First-principles data

r2SCAN run on Na3AuTe2 (space group R-3c) finished: theoretical density = 4.625 g/cm³, mean NN distance = 2.868 Å, unit cell dimension a = 8.403 Å, lattice parameter c = 18.36 Å, average distance from the Te site to its first coordination shell = 2.597 Å
r2SCAN run on AuLi4 (space group I4/mmm) finished: theoretical density = 4.316 g/cm³, mean NN distance = 2.698 Å, unit cell dimension a = 3.347 Å, lattice parameter c = 15.44 Å, average distance from the Li site to its first coordination shell = 3.026 Å
r2SCAN run on LuCo2B2 (space group Fddd) finished: theoretical density = 9.084 g/cm³, mean NN distance = 2.083 Å, unit cell dimension a = 5.464 Å, cell parameter along the b axis = 8.523 Å, lattice parameter c = 9.874 Å, average distance from the Lu site to its 18 nearest neighbors = 2.931 Å
r2SCAN run on fcc Zn finished: theoretical density = 7.603 g/cm³, mean NN distance = 2.723 Å, unit cell dimension a = 3.851 Å, mean interatomic distance between zinc and its 12 nearest neighbouring atoms = 2.723 Å [experiment: Zn (P63/mmc): density = 7.133 g/cm³ (at STP)]
r2SCAN run on A15 W, +2.4% (110) biaxial strain finished: theoretical density = 18.42 g/cm³, mean NN distance = 2.607 Å, d_min(W–first shell) = 2.531 Å, longest center-to-vertex distance in the W coordination polyhedron = 3.173 Å, strain along the (110) plane normal = -1.992 % [experiment: unstrained W (β (A15, Cr3Si type), Pm-3n): density = 19.1 g/cm³ (pycnometric)]
r2SCAN run on Ga2Al2N3As (space group Pmm2) finished: theoretical density = 4.862 g/cm³, mean NN distance = 1.999 Å, unit cell dimension a = 3.348 Å, cell parameter along the b axis = 3.372 Å, lattice parameter c = 9.389 Å, average distance from the N site to its 4 nearest neighbors = 1.967 Å
r2SCAN run on La2PSe (space group R-3m) finished: theoretical density = 5.708 g/cm³, mean NN distance = 3.011 Å, unit cell dimension a = 4.286 Å, lattice parameter c = 21.27 Å, average distance from the P site to its 6 nearest neighbors = 2.977 Å
r2SCAN run on PbWO5 (space group Cm) finished: theoretical density = 7.367 g/cm³, mean NN distance = 1.917 Å, unit cell dimension a = 14.36 Å, cell parameter along the b axis = 3.790 Å, lattice parameter c = 3.903 Å, ∠(a, c) of the conventional cell = 90.54 °
r2SCAN run on ScZrRuPt (space group F-43m), -1% (001) biaxial strain finished: theoretical density = 10.24 g/cm³, mean NN distance = 2.835 Å, d_min(Ru–first shell) = 2.835 Å, longest center-to-vertex distance in the Ru coordination polyhedron = 2.835 Å, strain along the (001) plane normal = 2.312 %
r2SCAN run on RuCu4Al5 (space group P4/m) finished: theoretical density = 6.282 g/cm³, mean NN distance = 2.555 Å, unit cell dimension a = 6.530 Å, lattice parameter c = 3.038 Å, average distance from the Ru site to its 8 nearest neighbors = 2.555 Å
HSE06 run on Rb2TlPO4 (space group I-42m) finished: theoretical density = 4.883 g/cm³, mean NN distance = 2.025 Å, unit cell dimension a = 6.758 Å, lattice parameter c = 7.004 Å, average distance from the Rb site to its 4 nearest neighbors = 2.775 Å
r2SCAN+rVV10 run on PbFe2I6 (space group C2/m) finished: theoretical density = 5.588 g/cm³, mean NN distance = 2.858 Å, unit cell dimension a = 17.75 Å, cell parameter along the b axis = 4.205 Å, lattice parameter c = 8.807 Å, ∠(a, c) of the conventional cell = 102.5 °
r2SCAN run on TiIrCoAl (space group F-43m) finished: theoretical density = 10.07 g/cm³, mean NN distance = 2.594 Å, unit cell dimension a = 5.992 Å, average distance from the Ti site to its 8 nearest neighbors = 2.594 Å
PBEsol run on AlGaN2 (space group R-3m) finished: theoretical density = 5.841 g/cm³, mean NN distance = 2.056 Å, unit cell dimension a = 2.927 Å, lattice parameter c = 14.34 Å, average distance from the Al site to its 6 nearest neighbors = 2.042 Å
r2SCAN run on CsCaSb (space group P4/nmm) finished: theoretical density = 3.720 g/cm³, mean NN distance = 3.445 Å, unit cell dimension a = 5.457 Å, lattice parameter c = 8.836 Å, average distance from the Ca site to its 4 nearest neighbors = 3.182 Å
r2SCAN run on Pt3Cd (space group Cmmm) finished: theoretical density = 18.10 g/cm³, mean NN distance = 2.812 Å, unit cell dimension a = 5.776 Å, cell parameter along the b axis = 7.798 Å, lattice parameter c = 2.842 Å, average distance from the Cd site to its 12 nearest neighbors = 2.829 Å
HSE06 run on KAg2PSe4 (space group I-42m) finished: theoretical density = 4.683 g/cm³, mean NN distance = 2.479 Å, unit cell dimension a = 6.957 Å, lattice parameter c = 8.818 Å, average distance from the Se site to its first coordination shell = 2.213 Å
r2SCAN run on LaIn2BiTe2S2 (space group P2/m) finished: theoretical density = 5.709 g/cm³, mean NN distance = 3.051 Å, unit cell dimension a = 7.607 Å, cell parameter along the b axis = 4.391 Å, lattice parameter c = 8.347 Å, ∠(a, c) of the conventional cell = 110.7 °
r2SCAN run on W2Cu3Zn (space group P4/mmm) finished: theoretical density = 13.02 g/cm³, mean NN distance = 2.620 Å, unit cell dimension a = 2.685 Å, average distance from the Cu site to its 12 nearest neighbors = 2.658 Å
r2SCAN run on Ti4Pt4SnSi3 (space group P-43m) finished: theoretical density = 9.249 g/cm³, mean NN distance = 2.550 Å, unit cell dimension a = 5.953 Å, mean interatomic distance between tin and its 4 nearest neighbouring atoms = 2.660 Å, mean interatomic distance between silicon and its 4 nearest neighbouring atoms = 2.551 Å
r2SCAN run on CaRh2 (space group Fd-3m) finished: theoretical density = 7.737 g/cm³, mean NN distance = 2.805 Å, unit cell dimension a = 7.502 Å, average distance from the Ca site to its 16 nearest neighbors = 3.145 Å [experiment: a = 7.533 Å (powder)]
r2SCAN run on SiGe2 (space group Imm2) finished: theoretical density = 4.402 g/cm³, mean NN distance = 2.408 Å, unit cell dimension a = 3.951 Å, cell parameter along the b axis = 11.85 Å, lattice parameter c = 5.587 Å, average distance from the Si site to its 4 nearest neighbors = 2.404 Å
r2SCAN run on SnPtGe (space group F-43m) finished: theoretical density = 10.44 g/cm³, mean NN distance = 2.713 Å, unit cell dimension a = 6.264 Å, average distance from the Pt site to its 8 nearest neighbors = 2.713 Å
r2SCAN run on Zr3SnO8 (space group I-42m) finished: theoretical density = 6.317 g/cm³, mean NN distance = 2.038 Å, unit cell dimension a = 5.094 Å, lattice parameter c = 10.54 Å, mean interatomic distance between zirconium and its 4 nearest neighbouring atoms = 2.097 Å, mean interatomic distance between tin and its 4 nearest neighbouring atoms = 1.977 Å
r2SCAN run on Hf4Ta3WSi4 (space group I-42m) finished: theoretical density = 12.33 g/cm³, mean NN distance = 2.699 Å, unit cell dimension a = 5.350 Å, lattice parameter c = 14.62 Å, mean interatomic distance between tantalum and its 8 nearest neighbouring atoms = 2.685 Å, mean interatomic distance between tungsten and its 8 nearest neighbouring atoms = 2.677 Å
r2SCAN run on RuPdO2 (space group R-3m) (remark: doubtful: two programs disagree under PBEsol) finished: theoretical density = 8.664 g/cm³, average distance from the Ru site to its 6 nearest neighbors = 2.046 Å
r2SCAN run on TiNbCSi (space group Pmm2) finished: theoretical density = 5.362 g/cm³, mean NN distance = 2.274 Å, unit cell dimension a = 3.044 Å, cell parameter along the b axis = 5.752 Å, lattice parameter c = 6.399 Å, average distance from the Nb site to its first coordination shell = 2.241 Å
r2SCAN run on CsKGa2S4 (space group I422) finished: theoretical density = 3.511 g/cm³, mean NN distance = 2.532 Å, unit cell dimension a = 8.090 Å, lattice parameter c = 6.355 Å, mean interatomic distance between potassium and its 10 nearest neighbouring atoms = 3.416 Å, mean interatomic distance between cesium and its 10 nearest neighbouring atoms = 3.416 Å
r2SCAN run on HfPb2O6 (space group P-31m) finished: theoretical density = 9.633 g/cm³, mean NN distance = 2.123 Å, unit cell dimension a = 5.476 Å, lattice parameter c = 4.573 Å, average distance from the Pb site to its 6 nearest neighbors = 2.178 Å
r2SCAN run on Fe4Al3GaGe4 (space group I4mm) finished: theoretical density = 6.521 g/cm³, mean NN distance = 2.439 Å, unit cell dimension a = 5.577 Å, lattice parameter c = 10.88 Å, mean interatomic distance between aluminum and its 10 nearest neighbouring atoms = 2.645 Å, mean interatomic distance between gallium and its 10 nearest neighbouring atoms = 2.660 Å
PBEsol run on Be2ZnCd3Te6 (space group P1) finished: theoretical density = 5.764 g/cm³, mean NN distance = 2.541 Å, unit cell dimension a = 7.398 Å, cell parameter along the b axis = 7.445 Å, lattice parameter c = 7.517 Å, mean interatomic distance between cadmium and its 4 nearest neighbouring atoms = 2.795 Å
HSE06 run on ZnSnO3 (space group Amm2) finished: theoretical density = 4.606 g/cm³, mean NN distance = 1.959 Å, unit cell dimension a = 3.203 Å, cell parameter along the b axis = 5.860 Å, lattice parameter c = 8.915 Å, average distance from the Sn site to its 4 nearest neighbors = 1.945 Å